DFT results

The (110) face of alpha-CuInSe2 (d_slab = 4.2 Å) was studied in DFT (PBE), where its electron affinity equals 4.1 eV. When CuInSe2 (chalcopyrite, I-42d) is measured, the electron affinity is 4.58 eV (300 K). The In_Al defect (12-fold site) in Y3Ti3Al2C2 (Cmm2, #35) (1/6 substitution) was studied in PET-OMat-S (machine-learned potential), where its substitution energy equals -0.2 eV. Within GFN1-xTB (tight binding), a neutral W-on-Mo antisite in a sheet of WMoS4 (36-atom cell) is found to have a theoretical widest gap near the Fermi level of 1.687 eV and a theoretical gap between filled and empty levels of 1.687 eV. Within PW91, the (11-20) face of InBNP (P3m1, #156) (d_slab = 5.1 Å) is found to have an electron affinity of 4.5 eV. Al3In3Ga2P6As2 (P1, #1) was studied in PET-OMat-S (machine-learned potential), where its bulk modulus equals 67 GPa. Within DFT (PBEsol), a thin film exposing the (11-20) face of Bi (t ≈ 9 Å, outermost Bi atoms replaced with Sb) is found to have a work function of 4.5 eV. Within PBE0@PBE, Ga2AlN3 (P3m1) is found to have a theoretical band gap of 4.3 eV. Measurements on Ga2AlN3 (alloy, P63mc) find a band gap of 4.09 eV (film, photoluminescence peak). Within revPBE, TaNbW2S8 (P1, #1) (remark: doubtful: it includes the strain energy of another functional's geometry) is found to have a formation energy of -0.8 eV/atom. The Lu_Y defect in MgY2Ge2 (P4/mbm, #127) (1/12 substitution) was studied in DFT (PBEsol), where its density of states within about 0.4 eV of the Fermi level equals 0.319 states/eV per atom. The (110) surface of thortveitite (Sc2Si2O7) (C2/m) (10.2 Å film) was studied in DFT (PBE), where its ionization energy equals 7.3 eV. rock-salt MgS (Fm-3m) was studied in PET-OMat-S (machine-learned potential), where its volume equals 18 Å³/atom. In the lab, it shows a volume of 17.61 Å³/atom (diffraction). Within HSE06@PBE, the neutral V_Al defect in AlN (36-atom supercell at -1.5% (0001) epitaxial strain) is found to have a theoretical widest gap near the Fermi level of 3.167 eV, a theoretical gap between filled and empty levels of 0.895 eV and a largest spin moment on one atom of 0.221 μB. Measurements on undoped AlN (P63mc) find a band gap of 6.1 eV (direct).